- TiNbRu4Al2 (space group R-3m), Zn substituting for Al, 1 in 8: r2SCAN energy of substitution 1.89 eV
- In$_2$NP (100) surface (space group Pmn2$_1$, No. 31), 7.6 Å thick film: PBEsol electron affinity (EA) 4.43 eV
- germanium monotelluride, sheet: LDA electron affinity (EA) 3.68 eV
- AlOCl (space group Pmmn), N substituting for O, 1 in 8: SevenNet-l3i5+D3(BJ) (machine-learned potential) energy of substitution 4.63 eV
- tungsten disulphide, sheet: rev-vdW-DF2 electron affinity (EA) 4.01 eV
- In$_3$NPAs (space group P3m1, No. 156), $\mathrm{Si_{As}}$ defect, 1 out of 9: r2SCAN+D3(BJ)-ATM DOS near E$_F$ (about ±0.4 eV) 0.099 states/eV per atom
- α-silicon nitride, neutral $\mathrm{V_{N}}$ defect (site 2 of 4), supercell of 28 atoms, under nitrogen-rich conditions: PBEsol (remark: doubtful: it includes the strain energy of another functional's geometry) energy of formation 5.60 eV
- ordered W$_{0.75}$Mo$_{0.25}$S$_{1.25}$Te$_{0.5}$Se$_{0.25}$ (space group Pm, No. 6): SevenNet-0 (machine-learned potential) (remark: doubtful: it includes the strain energy of another functional's geometry) ΔH$_{mix}$ relative to W$_3$MoS$_5$Se$_3$ (Pm) and W$_3$MoS$_5$Te$_3$ (Pm) 3.094 meV/atom
- PbSb2O6-type CaSb2O6 (space group P-31m), (11-20) surface, 5.3 Å film: PBE+D3 (remark: doubtful: it includes the strain energy of another functional's geometry) E$_{surf}$ 1.42 J/m^2
- Fe$_3$Co$_2$Ni (space group P4/mmm, No. 123): PBE a 2.882 Å, length of lattice vector c 8.328 Å
- RuRh2CoAl4 (space group P4mm), (110) surface, 10.4 Å film: PBEsol DOS near E$_F$ (about ±0.2 eV) 0.551 states/eV per atom
- LiPbOI (010) surface (space group C2/m, No. 12), 4.1 Å thick film: HSE06@PBE calculated electronic band gap 4.08 eV
- Hf$_2$ZrC$_3$ (10$\bar{1}$0) surface (space group P$\bar{3}$m1, No. 164), 5.7 Å thick film: r2SCAN+rVV10 electron work function 4.19 eV
- zircon-type hafnium orthosilicate (110) surface, 9.4 Å thick film: HSE06@PBE calculated electronic band gap 6.20 eV; vs experiment: bulk HfSiO4 (amorphous): band gap = 6.0 eV
- Ti$_2$Ru$_2$IrRhAl$_2$ (space group I4mm, No. 107): LDA DOS near E$_F$ (about ±0.4 eV) 0.321 states/eV per atom
- ordered Ge$_{0.5}$SiSn$_{0.5}$C (space group Cm, No. 8): PET-OMAD-S (machine-learned potential) modulus of rigidity (Hill average) 71.99 GPa, polycrystalline Young's modulus (Hill) 182.3 GPa, Voigt-Reuss-Hill Poisson ratio ν$_{VRH}$ 0.266, empirical Vickers hardness estimate 10.87 GPa, polycrystalline longitudinal sound velocity 6.718 km s⁻¹, isotropic aggregate V$_S$ 3.791 km s⁻¹
- Sn2Ge6TeSSe6 (space group Cm): r2SCAN+rVV10 calculated electronic band gap 0.95 eV
- Mg$_3$SSe$_2$ (10$\bar{1}$0) surface (space group P$\bar{3}$m1, No. 164), 9.8 Å thick film: PBEsol E$_{surf}$ 1.11 J/m^2
- Ga$_3$Al$_3$AsP$_5$ (space group Cm, No. 8): r2SCAN (remark: doubtful) electron effective mass m* 0.36 m₀
- bcc indium: PET-OMat-S (machine-learned potential) mean atomic volume 27.7 Å^3/atom; vs experiment: In (I4/mmm): volume = 26.02 Å³/atom (diffraction)
- ordered Ba$_{0.5}$Sr$_{0.5}$Zr$_{0.5}$Ti$_{0.5}$O$_3$ (space group F$\bar{4}$3m, No. 216): LDA (remark: doubtful) harmonic mean of the directional hole effective masses 1.196 m₀
- ScAlCS (space group Pmm2), neutral Al-on-Sc antisite, 32-atom cell, from the pure elements: PET-OMat-S (machine-learned potential) energy of formation 0.84 eV
- baddeleyite-type titania (001) surface, 5.0 Å thick film: WC ionization energy 7.35 eV; vs experiment: TiO2 (P42/mnm): ionisation energy = 7.36 eV (single crystal, (001) face, photoelectron spectroscopy)
- ferruccite (sodium fluoborate) (space group Cmcm, No. 63), (001) slab, 10.4 Å thick film: HSE06@PBE ionization energy 11.10 eV
- ordered Sn$_{0.5}$Ge$_{0.5}$O$_2$ (space group P2$_1$/c, No. 14): PBEsol minimum interatomic distance 1.877 Å
- CaMg$_2$Sb$_2$ (0001) surface (space group P$\bar{3}$m1, No. 164), 22.4 Å thick film: PBEsol average nearest-neighbor distance 2.895 Å, geometric slab thickness excluding atomic radii 19.96 Å, minimum interatomic distance 2.751 Å
- ordered GeTe$_{0.5}$S$_{0.5}$Se, neutral $\mathrm{S_{Ge}}$ defect (next to 2 S and 4 Se) in a sheet, vs. pure elements, 36 atoms/cell: PET-OMat-S (machine-learned potential) energy of formation 1.71 eV
- AlB2-type manganese diboride, $\mathrm{Cl_{B}}$ defect, 1 out of 16: PBE doped-site bond distance d$_{avg}$, averaged over the 3 nearest neighbours 2.323 Å, change in average atomic volume 11.79 %
- PtAu (space group P4/mmm, No. 123): r2SCAN (remark: doubtful) DOS near E$_F$ (about ±0.4 eV) 0.722 states/eV per atom
- cubic potassium bromoplatinate (111) surface, 11.5 Å thick film: PW91 (remark: doubtful: it includes the strain energy of another functional's geometry) E$_{surf}$ 0.04 J/m^2
- Y$_2$GeMoS$_8$ (space group I$\bar{4}$m2, No. 119): PBEsol E$_f$ -1.02 eV per atom
- C (space group R-3m), sheet, 3 layers: LDA energy of cleavage 0.24 J/m^2